| Crystal | Space group | Case | Method | Remark | Result | experiment |
|---|---|---|---|---|---|---|
| titanium(II) sulfide (TiS) | P-6m2 | sheared by +0.75% between the [1-100] and [0001] axes | LDA | - | lowest zone-center optical phonon frequency (negative if imaginary) 353.0 cm-1 | - |
| VFeRhPt | Pmmm | +1% [001] uniaxial strain | TM | doubtful | net magnetic moment μ 0.4 μ_B/atom | - |
| In2AlNSb2 | I-4m2 | - | LDA | - | calculated band gap 0.0 eV | - |
| hexagonal lanthanum(III) oxide | - | +0.75% [1-100] uniaxial strain | PBEsol | - | lowest zone-center optical phonon frequency (negative if imaginary) 103.3 cm-1; direction-averaged optical dielectric constant 4.889; orientationally averaged refractive index in the long-wavelength limit 2.211 | unstrained La2O3 (P-3m1): electronic permittivity = 4 (refractive index squared), refractive index = 2.03 (at 589 nm) |
| Ga4CO4 | I-4 | +1.5% [110] uniaxial strain | GFN1-xTB (tight binding) | - | E(ε) − E(0) 1.061 meV per atom; applied uniaxial stress (σ > 0 for tension) 1.616 GPa | - |
| C38-type manganese aluminum germanide | - | -1% [001] uniaxial strain | r2SCAN+rVV10 | - | average volume per atom 15 Å³/atom | unstrained MnAlGe (P4/nmm): volume = 15.15 Å³/atom (diffraction) |
| CdZnSn | P63mc | - | HSE06 | - | electronic density of states near the Fermi level (within about 0.2 eV) 0.358 states/eV per atom | - |
| ScAgS2 | P-421m | constrained to the ScAgSe2 lattice | PBEsol | - | calculated band gap 0.9 eV | - |
| SrZn2O3 | Immm | - | PBEsol | - | ΔE_f -1.9 eV per atom | - |
| B2 AlCo | - | - | PBEsol+DMFT | - | largest screened d-shell local moment in the paramagnetic phase 0.141 Bohr magnetons; maximum instantaneous local moment of a d shell 1.314 Bohr magnetons; quasiparticle mass enhancement factor m*/m_b 1.388 | - |
| aluminum arsenide (AlAs) | - | - | PBEsol+D4 | without LO-TO splitting | maximum zone-center phonon frequency (no LO-TO splitting) 360 cm-1 | highest zone-centre phonon = 363 cm⁻¹ (zinc blende, Raman) |
| Ra2SrSeS2 | C2/c | - | r2SCAN | - | static relative permittivity 16 | - |